Simulation summary

According to our DFT code (PBE), Cu3Zn/Cu(111), 100 °C, 10000 Pa (remark: counted from water less hydrogen) has an energy of O* of 1.06 eV.
At the G0W0 from r2SCAN level, HgInGaS4 (I-4) shows a theoretical G0W0 band gap of 2.68 eV. In the lab, HgInGaS4 (phase not stated) shows a band gap of 2.3 eV (hexagonal).
At the r2SCAN level, Na2WO4 (disodium tungstate) (Cmcm, No. 63) shows a magnetic moment of 0.00 Bohr magnetons per atom.
According to r2SCAN, PdLaGe2 (Cmcm, No. 63) has a theoretical density of 7.66 g/cm^3, a decomposition energy (negative if stable) of -5 meV atom⁻¹, a cohesive energy per atom of 4.83 eV per atom and a total DOS at the Fermi energy of 0.33 per eV per atom.
According to r2SCAN+rVV10, SbOCl (antimony(III) oxychloride) (P4/nmm, No. 129) has an exfoliation energy (E_exf) of 22.3 meV/Å^2.
At the VASP (PBEsol with hybrid band edges) level, ZnTe with 10^18.5 phosphorus dopant atoms per cubic centimetre, synthesized at 350 °C with the anion share set to 0 shows a log₁₀ of the free-hole density nh in cm⁻³ of 18.34, a log10 of the compensating charge concentration in cm⁻³ of 17.04, a decimal logarithm of the solubility in atoms per cubic centimetre of 17.12 and a supersaturation of the dopant of 0.329 eV.
At the PBEsol level, Gd2CBr (R-3m, No. 166) shows an energy to promote an f electron to empty band states (Hubbard-I limit) of 7.8 eV.
According to r2SCAN, HfScF7 (P42nm, No. 102) has a theoretical lowest direct bandgap of 6.44 eV.
At the r2SCAN+rVV10 level, Y2Mo4Al3B6 (R-3m) shows an enthalpy of formation of -0.62 eV per atom.
According to HSE06, ErNaSe2 (R-3m, No. 166) (remark: 4f levels left out) has a theoretical band gap Eg of 2.71 eV.
At the NEVPT2 level, InGaTeO6 (P312) shows an energy of the ⁴T2 crystal-field band of trivalent chromium of 1.44 eV and an energy of the ⁴T1(F) ligand-field band of trivalent chromium of 2.31 eV.
At the Quantum ESPRESSO (PBE, charged gate) level, H|Si4|CN at −1% strain with 15×10¹² electrons per cm² shows a bandgap Stark shift of -47 meV.
At the HSE06 level, 4-fold coordinated vacancy with a neighboring Ti atom in HfO2 at a relative chemical potential Δμ(O) of −3 eV shows a first-electron lattice relaxation energy E_rel of 1.10 eV and an optical trap depth of the first electron of 3.52 eV.
According to HSE06, monoclinic Cu2SiS3 (Cc, No. 9) has a theoretical lowest direct bandgap of 2.51 eV. Measurements on it find a band gap of 2.56 eV (powder).
According to r2SCAN+rVV10, IrAc (Cmcm, No. 63) (no spin) has a theoretical density of 13.45 g/cm^3, a cohesive energy per atom of 6.33 eV per atom and a total DOS at the Fermi energy of 0.307 per eV per atom.
According to r2SCAN, NdNi4Tl (F-43m) has a cell volume per atom of 15.1 Å^3/atom.
At the r2SCAN level, the (11-20) PtLi2 surface (P6/mmm, No. 191) shows a work function of 3.08 eV.
According to r2SCAN, CdPtCa (Pnma, No. 62) has a theoretical density of 8.71 g/cm^3, a cohesive energy per atom of 3.74 eV per atom and a total DOS at the Fermi energy of 0.341 per eV per atom.
According to r2SCAN, Ca26HgS27 (Fm-3m) has a magnetic moment of 0.00 Bohr magnetons per atom.
At the r2SCAN level, Ir2Rh3CoP3 (P4/nmm, No. 129) shows a theoretical band gap Eg of 0.00 eV.
According to our DFT code (PBEsol), In2O3: In2O3 with 2 F and 1 H added, in charge state −1, structure 367c77 has an energy relative to the starting structure of 0.31 eV.
According to r2SCAN, the (100) RhLaSi3 surface (I4mm, No. 107) has a r2SCAN activation energy for H2 dissociation from the gas phase of 0.00 eV, an energy barrier for H2 dissociation from the molecularly adsorbed state (r²SCAN) of 0.13 eV, an ETS for H2 dissociation in r2SCAN of -0.17 eV, a r2SCAN energy change on adsorption of H2 without dissociation of -0.30 eV and a dissociative chemisorption energy of H2 with fragments on neighbouring sites at the r²SCAN level of -0.44 eV.
At the r2SCAN+rVV10 level, RaTe (radium telluride) (Pm-3m, No. 221) shows an enthalpy of formation of -1.89 eV per atom.
According to r2SCAN+rVV10, ScBiO4 (P2/c, No. 13) has a magnetic moment of 0.00 Bohr magnetons per atom.
According to r2SCAN, the (001) CrB-type AlZr surface (Cmcm, No. 63) has a work function of 3.84 eV.
According to VASP (PBEsol with hybrid band edges), Ge_(1−x)Si_x (x = 50%) doped with 10^20.3 cm⁻³ Ga and grown at 750 °C has a log₁₀ of the free-hole density nh in cm⁻³ of 20.30, a log10 of the compensating charge concentration in cm⁻³ of 16.39, a decimal logarithm of the solubility in atoms per cubic centimetre of 19.98 and a supersaturation of the dopant of 0.157 eV.
At the r2SCAN level, the (01-12) surface of Y2Rh3Ge (R-3m) shows a specific surface energy of 1.56 J/m^2.
At the DFT code (r2SCAN) level, MoS2 with 10^20.3 niobium dopant atoms per cubic centimetre, synthesized at 700 °C with the anion share set to 0.85 (remark: an upper limit) shows a log10 of the compensating charge concentration in cm⁻³ of 12.
At the PBE level, the (0001) surface of Y5Si3 (P63/mcm) shows a specific surface energy of 1.15 J/m^2.
According to r2SCAN, Al2MgGeAs4 (I-4, No. 82) has a magnetic moment of 0.00 Bohr magnetons per atom.
At the r2SCAN level, Er2BaO4 (Pnma, No. 62) shows a cell volume per atom of 15.1 Å^3/atom.
At the r2SCAN+rVV10 level, CuNiH (P4/mmm, No. 123) shows a cell volume per atom of 7.9 Å^3/atom.